DFT results

[r2SCAN] Sr3Ga3Si2SbO14 (space group P321): volume = 13.2 Å³/atom
[PET-OMat-S (machine-learned potential)] Fe2CoPd (space group I4/mmm) (remark: without LO-TO splitting): highest zone-center phonon frequency = 249 cm-1
[HSE06] MoRh (space group Amm2, orthorhombic): theoretical band gap = 0.00 eV; vs expt.: MoRh (phase not stated): band gap 0 eV (a metal, no gap)
[MACE-MPA-0 (machine-learned potential)] MnMoNi₂ (space group I4/mmm, tetragonal): elastic constant C44 = 124.0 GPa, Poisson's ratio (Hill average) = 0.286, longitudinal speed of sound in a polycrystal = 5.791 km/s, transverse speed of sound in a polycrystal = 3.172 km/s, elastic Debye temperature = 456.8 K
[PBEsol] AgCd₂MgTe₄ (space group Ama2, orthorhombic): lowest optical phonon at the zone centre (negative if imaginary) = 25.65 cm⁻¹
[MACE-MPA-0 (machine-learned potential)] GdMnSn₂Ti (space group I4̄m2, tetragonal) (remark: not the ground state): elastic constant C44 = 36.93 GPa, Poisson's ratio (Hill average) = 0.323
[Stillinger-Weber (force field)] ordered Hg₀.₅Zn₀.₅Te (space group P6₃mc, hexagonal): lowest optical phonon at the zone centre (negative if imaginary) = 26.37 cm⁻¹
[HSEsol+SOC] BiGa₂Sr₂ (space group Cmmm, orthorhombic), (001)-plane biaxial strain: +3%, cell clamped out of plane: theoretical band gap = 0.00 eV
[PBEsol] GaHf₆Si (space group P6̄m2, hexagonal): reflectance at 589 nm = 50.82 %, refractive index at 589 nm = 3.222, extinction coefficient at 589 nm = 2.895, refractive index at 193 nm = 1.499, extinction coefficient at 193 nm = 2.400
[r²SCAN+D3(BJ)] HfV2SnS8 (space group P2/m), spins alternating (001) planes: density of states within about 0.4 eV of the Fermi level = 0.379 states/eV per atom, largest spin moment on one atom = 1.213 μB, energy relative to the ferromagnetic start = 5.98 meV per V atom
[DD-RSH-CAM] BaSF (space group C2/m): theoretical smallest direct gap = 4.828 eV; vs expt.: band gap 2.7 eV (optical reflectance)
[r2SCAN] InKSe₂ (space group R3̄m, rhombohedral): bulk modulus = 41 GPa
[SevenNet-l3i5 (machine-learned potential)] HgPb₃S₃Se (space group R3m, rhombohedral): formation energy = -0.39 eV/atom
[PBEsol] ordered In₀.₄Al₀.₆P₀.₂As₀.₈ (space group Imm2, orthorhombic), (001)-plane biaxial strain: +3%, cell clamped out of plane: mean distance to the nearest neighbour = 2.527 Å, shortest distance from Al to its first shell of neighbours = 2.458 Å, longest distance from Al to its first shell of neighbours = 2.530 Å
[PBEsol] MoSi₂V₅ (space group P4̄m2, tetragonal): reflectance at 589 nm = 57.38 %, refractive index at 193 nm = 1.526
[B3LYP] Sr4Hf3O10 (space group I4/mmm), at 15 GPa: theoretical band gap = 5.72 eV
[MACE-MPA-0 (machine-learned potential)] HfRuRhIn (space group P42/mmc): volume = 16.8 Å³/atom
[GAM] B₆Hf₂Mg (space group P6/mmm, hexagonal): formation energy = -0.56 eV/atom
[PBEsol] GaMn₂Ti (space group Fm3̄m, cubic) (remark: doubtful): net magnetic moment = 0.73 μB/atom
[vdW-DF-cx] As₂FeRhSr (space group F222, orthorhombic), I4̄m2-ordered: density of states within about 0.4 eV of the Fermi level = 0.564 states/eV per atom
[MACE-MPA-0 (machine-learned potential)] Nb2VMo (space group P4/mmm): elastic constant C44 = 13.20 GPa, Poisson's ratio (Hill average) = 0.409, longitudinal speed of sound in a polycrystal = 5.303 km/s, transverse speed of sound in a polycrystal = 2.080 km/s, elastic Debye temperature = 276.1 K
[LDA] Ge₂Se₆Te (space group C2/m, monoclinic): density of states within about 0.2 eV of the Fermi level = 0.186 states/eV per atom
[PBEsol] Pb₃SSeSnTe₂ (space group Pm, monoclinic), ordered Pm structure with 40% unlike-atom pairs: volume = 29.6 Å³/atom
[r²SCAN+D3(BJ)] ordered Ga₀.₂Al₀.₈P₀.₂As₀.₈ (space group Imm2, orthorhombic): theoretical smallest direct gap = 1.879 eV
[mBEEF] C₂Si₂U₃ (space group I4/mmm, tetragonal) (remark: doubtful): volume = 15.4 Å³/atom
[HSE06+D3(BJ)] C₃H₆N₁₀O₃ (space group P1, triclinic), pressurized to 8 GPa: theoretical smallest direct gap = 2.515 eV, hole mass (harmonic mean over directions) = 1.570 m_e
[r2SCAN] LiLu₂NbO₆ (space group P2₁/c, monoclinic), (010) plane strained biaxially by -0.8% (remark: doubtful): hole mass (harmonic mean over directions) = 2.790 m_e
[G0W0+BSE] FK₃S (space group Pm3̄m, cubic): binding energy of the lowest direct exciton = 0.689 eV, energy of the lowest bright exciton = 3.926 eV, onset of strong absorption (10 per μm) = 3.750 eV, reflectance at 589 nm = 8.832 %, refractive index at 589 nm = 1.846
[r²SCAN+D3(BJ)] C₂₆H₂₆Cl₂N₂S₃ (space group P1̄, triclinic): theoretical smallest direct gap = 1.092 eV
[SOGGA] stannite Cu₂GeTe₄Zn: theoretical band gap = 0.00 eV
[MACE-MPA-0 (machine-learned potential)] MoNb₂Ru (space group P4/mmm, tetragonal): volume = 16.5 Å³/atom
[rev-vdW-DF2] As₄Cl₄S₂SeTe (space group Cm, monoclinic) (remark: doubtful: it relaxed to a cell whose proportions differ from the given one's by over 8%): formation energy = -0.45 eV/atom